Q: What does GGA-PBEsol give for BaTaAsO2 (P4/mmm)?
A: The electronic density of states near the Fermi level (within about 0.2 eV) is 0.218 states/eV per atom, the GH is 73.72 GPa, the Hill Young's modulus EH is 186.7 GPa, the C11 is 266.0 GPa, the C12 is 139.1 GPa and the C13 is 38.76 GPa.

Task: estimate the PBE+D3(BJ) result for In₃GaSe₂S₂ (P3m1, trigonal) (remark: without LO-TO splitting).
Answer: ω_max(Γ) 285 cm⁻¹

Task: estimate the LDA result for Ag₃BO₃ (R32, rhombohedral) (+2.4% axial strain along [0001] at fixed cross-section).
Answer: total energy per atom referenced to zero strain 2.112 meV per atom and uniaxial tensile stress (negative in compression) 2.165 GPa

Task: estimate the PBE+U result for BaCo₄InO₇ (Cmc2₁, orthorhombic).
Answer: ΔEf -1.7 eV per atom

Q: What does GGA-PBE give for Ta₇Fe₆ (R3̄m, rhombohedral) (remark: doubtful: it includes the strain energy of another functional's geometry)?
A: The ΔEf is -0.2 eV per atom.

Q: What does GGA-PBE give for Ge₃N₄ (I4̄3d, cubic)?
A: The ΔEf is 0.1 eV per atom.
Measurements on Ge3N4 (phase not stated) find a formation enthalpy of -61.9 kJ/mol, or -0.0917 eV/atom (298 K).

Q: What does PET-MAD-S 1.6 (machine-learned potential) give for LiNbO₃ (P2₁/c, monoclinic)?
A: The average volume per atom is 12 A^3/atom.
Experiment gives LiNbO3 (R3c) a volume of 10.62 Å³/atom (293 K, diffraction).

Q: What does GGA-PBE give for Fe₇Ni (Im3̄m, cubic) (-1.5% [110] uniaxial strain)?
A: The average volume per atom is 11 A^3/atom.

Task: estimate the SCAN result for wurtzite GaP (P63mc).
Answer: average volume per atom 20 A^3/atom
Experimentally, GaP (F-43m) has a volume of 20.24 Å³/atom (diffraction).

Task: estimate the GGA-PBEsol result for Ca3SiSe (Imma) (-3% biaxial strain in the (001) plane, other dimensions held).
Answer: me* 0.54 m0

Q: What does GGA-PBEsol give for SiGe (Pmma, orthorhombic) (biaxially strained by +2% in the (010) plane)?
A: The lowest zone-center optical phonon frequency (negative if imaginary) is 98.77 cm⁻¹.

Q: What does rev-vdW-DF2 give for FeCl₂ (R3̄m, rhombohedral) (biaxially strained by -0.75% in the (0001) plane)?
A: The theoretical energy gap is 0.0 eV.

Q: What does PBE+D3(BJ) give for MgB₂Br₈ (P3̄m1, trigonal) (remark: doubtful)?
A: The harmonic mean of the directional hole effective masses is 2.423 m0.

Q: What does GGA-PBE give for Ti₄H₅ (P4̄2m, tetragonal)?
A: The average volume per atom is 9 A^3/atom.

Task: estimate the LDA result for NiAg₃ (P4/mmm, tetragonal) (-1.5% [110] uniaxial strain).
Answer: lowest zone-center optical phonon frequency (negative if imaginary) 95.17 cm⁻¹

Q: What does rVV10 give for SnMoS₃Se (P3m1, trigonal)?
A: The theoretical energy gap is 0.0 eV.

Task: estimate the LDA result for cubic CaTiO₃.
Answer: average volume per atom 11 A^3/atom
In experiments on CaTiO3 (Pnma), the volume is 11.17 Å³/atom (298 K, diffraction).

Task: estimate the GGA-PBE result for Pb₂SrHfO₆ (Fm3̄m, cubic).
Answer: theoretical energy gap 0.0 eV

Task: estimate the optB86b-vdW result for Ta₂TiVC₄ (C2/m, monoclinic) (+2.4% axial strain along [010] at fixed cross-section).
Answer: theoretical energy gap 0.0 eV

Task: estimate the GGA-PBE result for K₄SnS₄ (P4̄3m, cubic).
Answer: average volume per atom 32 A^3/atom

Q: What does HSE06@PBE give for MoSSe (P3m1, trigonal)?
A: The theoretical energy gap is 1.0 eV.
When MoSSe (P3m1) is measured, the band gap is 1.96 eV (film, 1 layer, 13 K, scanning tunnelling spectroscopy).

Task: estimate the r²SCAN result for MnZn (Pm3̄m, cubic).
Answer: magnetic moment 1.9 μB per atom

Q: What does r²SCAN give for HfO₂ (P4₂/nmc, tetragonal)?
A: The average volume per atom is 11 A^3/atom.
Experiment gives HfO2 (P21/c) a volume of 11.53 Å³/atom (diffraction).

Q: What does LDA give for Ba2ZrPbO6 (I4/m) (+1.6% biaxial strain in the (001) plane) (remark: doubtful)?
A: The harmonic mean of the directional hole effective masses is 1.696 m0.